Task: estimate the DFT (r2SCAN) result for AsBeLi (P4/nmm).
Answer: lattice thermal conductivity in its best direction at 300 K by the Boltzmann equation in r2SCAN 9.98 W/(m K) and rise in the lattice thermal conductivity in r2SCAN at 300 K with one isotope of each element 0.3 %

Task: estimate the DFT (r2SCAN) result for ScZr4N5 (C2/m) (spin-orbit: if heavy).
Answer: resistivity at 300 K of a square wire 8 nm wide in r2SCAN, with any correction for spin-orbit coupling 23.0 μΩ cm

Task: estimate the r2SCAN+rVV10, harmonic result for KLaNb2O7 (Amm2).
Answer: lowest optical phonon at Γ (negative if imaginary) by r2SCAN 58 cm⁻¹, highest phonon at Γ without the LO shift by r2SCAN 943 cm⁻¹, lowest phonon among the waves that double the cell (negative if imaginary) by r2SCAN -122 cm⁻¹, most imaginary phonon (negative, or 0 if there is none) by r2SCAN -122 cm⁻¹ and top of the phonon spectrum by r2SCAN 961 cm⁻¹
Experiment gives KLaNb2O7 (C222) a highest zone-centre phonon of 930 cm⁻¹ (powder, Raman).

Q: What does DFT (r2SCAN) give for Pr2C2H (C2/c)?
A: The formation energy is -0.42 eV per atom.